Computed values

## Tl₂HgSnSe₄ (I4̄2m, #121)
DFT-HSE06 results
calculated least direct gap: 1.14 eV
measured: band gap = 1.26 eV

## RaThN₂ (P6₃/mmc, #194)
DFT-HSE06 results
calculated least direct gap: 1.40 eV

## Al₂BP₃O₁₂ (P1, #1)
DFT-HSE06 results
calculated least direct gap: 7.74 eV

## ThZrSe₆ (Pm, #6)
HSE06+D3 results
calculated least direct gap: 1.47 eV
density: 6.62 g/cm³
energy above competing phases: 76 meV/atom

## Sr3BiN (Pm-3m)
DFT-HSE06 results
calculated least direct gap: 0.94 eV
density: 5.68 g/cm³
energy above competing phases: -153 meV/atom
measured: band gap = 0.89 eV (powder, diffuse reflectance)

## LiBF₄ (Pmn2₁, #31)
DFT-HSE06 results
calculated least direct gap: 11.60 eV

## Ba2PtH4 (P-6m2)
DFT-HSE06 results
calculated least direct gap: 0.96 eV

## CsSn2Br5 (I4/mcm)
DFT-HSE06 results
calculated least direct gap: 3.30 eV
measured: band gap = 3.3 eV (powder, diffuse reflectance)

## NaBeF₃ (R3̄c, #167)
r2SCAN+rVV10 results
calculated least direct gap: 8.11 eV

## AsTeI (P2₁/m, #11)
DFT-HSE06 results
calculated least direct gap: 1.34 eV

## TlPSe₂S (Cmmm, #65)
DFT-HSE06 results
calculated least direct gap: 1.79 eV

## LiReO₄·H₂O (P1̄, #2)
DFT-HSE06 results
calculated least direct gap: 5.80 eV

## matlockite-type SrClF (P4/nmm, #129)
DFT-HSE06 results
calculated least direct gap: 7.36 eV

## tetragonal PbTeO₃
DFT-HSE06 results
calculated least direct gap: 4.14 eV

## BiScF₆ (R3̄, #148)
DFT-HSE06 results
calculated least direct gap: 6.88 eV

## NaAs3O4Cl2 (P1)
DFT-HSE06 results
calculated least direct gap: 3.72 eV